Simulation summary

crystal & symmetry & system & measured & method & remark & calculated bandgap energy [eV] \\
\hline
PtCu$_{3}$Zn (001) & C2/m & slab thickness = 16.5 Å & - & HSE06 & - & 0.00 \\
Mn$_{2}$Co$_{4}$AlSn & C2/m & - & - & HSE06 & - & 0.00 \\
Zr$_{2}$TiO$_{6}$ (001) & P4$_{2}$/mnm & slab thickness = 14.1 Å & - & HISS & - & 4.62 \\
Nb3MoRu2 & - & (010) film, about 13 Å thick ({110} on the underlying cubic axes), with Ni for the outermost Ru & - & HISS & - & 0.00 \\
Cd$_{3}$Hg$_{2}$S$_{4}$Te (100) & Imm2 & slab thickness = 8.5 Å & - & r2SCAN & - & 1.11 \\
CuBiSF$_{2}$ & Cmcm & - & - & AM05 & - & 1.97 \\
IrCo$_{2}$Al$_{4}$ & Cmmm & - & - & PBEsol+DMFT & - & 0.00 \\
Zr$_{3}$Mn$_{3}$Ge$_{2}$Si & - & (10$\bar{1}$0)-cut slab, film thickness ~11 Å, plane indexed on the ordered lattice, Sn replacing the outermost Ge atoms & - & HSE06 & - & 0.00 \\
MgCd$_{2}$Se$_{2}$Te & P3m1 & - & - & HSEsol & - & 1.16 \\
ZnIn$_{2}$S$_{4}$ & Cm & - & ZnIn2S4 (phase not stated): band gap 2.96 eV (single crystal, 80 K, cathodoluminescence) & SCAN+rVV10 & - & 0.48 \\
Y$_{4}$SnC$_{2}$Bi & P$\bar{6}$m2 & - & - & HISS & - & 0.00 \\
Mg$_{2}$Cd$_{3}$S$_{2}$Se$_{3}$ (010) & Cm & slab thickness = 4.2 Å & - & HSE06 & - & 3.42 \\
Nb$_{4}$C$_{2}$SiGe & P$\bar{6}$m2 & - & - & HSE06 & - & 0.00 \\
Mo$_{2}$RuTe$_{4}$ & P$\bar{1}$ & - & - & HSEsol & - & 0.50 \\
ScPtAgIn (110) & F$\bar{4}$3m & slab thickness = 4.7 Å & - & r2SCAN & - & 0.00 \\
Rh2Pt & P-3m1 & - & - & HSE03+SOC & - & 0.00 \\
In$_{8}$Al (100) & I4/mmm & slab thickness = 5.1 Å & - & HISS & - & 0.00 \\
Pt3Pd2Ga & C2/m & (010) surface, 8.4 Å film & - & HISS & - & 0.00 \\
MgO2 & Pa-3 & - & MgO2 (Pa-3): optical gap 4.41 eV (nanostructure, UV-Vis absorption) & HSE06 & - & 6.51 \\
BaCaZn & - & (110)-cut slab, around 11 angstroms thick, outermost barium swapped out for strontium & - & HSE06 & - & 0.00 \\
ZrCo2P2 & I4/mmm & (100) surface, 3.7 Å film & - & HSE06 & - & 0.00 \\
La$_{6}$In$_{2}$Sb (10$\bar{1}$0) & P$\bar{6}$2m & slab thickness = 22.6 Å & - & HSE06 & - & 0.00 \\
MgZrAl & - & (10$\bar{1}$0)-cut slab, thickness t ≈ 14 Å (ordered-cell indices) & - & HSE06 & - & 0.00 \\
LuNiAl$_{2}$ (110) & Cmcm & slab thickness = 11.1 Å & - & PBEsol & - & 0.00 \\
MgMnBi$_{2}$S$_{4}$Cl$_{2}$ (010) & C2/m & slab thickness = 3.8 Å & - & r2SCAN & not the ground state & 1.90 \\
RbSr$_{2}$TaO$_{5}$ (010) & Immm & slab thickness = 12.5 Å & - & HSE03+SOC & - & 2.86 \\
CsCu2Cl2I & P21/m & (100) surface, 14.1 Å film & - & PBEsol & - & 2.12 \\
Cu$_{4}$Ge$_{2}$S$_{2}$Te$_{3}$Se & P1 & - & - & PBEsol & - & 0.00 \\
SrAuP & P$\bar{6}$m2 & - & - & vdW-DF2 & - & 0.00 \\
MnPdTe4 & - & (010) film, about 8 Å thick ({11-20} on the underlying hexagonal axes), with Fe for the outermost Mn & - & PBEsol & - & 0.00 \\
ordered WS$_{1.5}$Se$_{0.5}$ & P2$_{1}$/m & - & - & vdW-DF & - & 1.01 \\
BeZnTe2 & Pna21 & (010) surface, 4.1 Å film & - & r2SCAN & - & 3.10 \\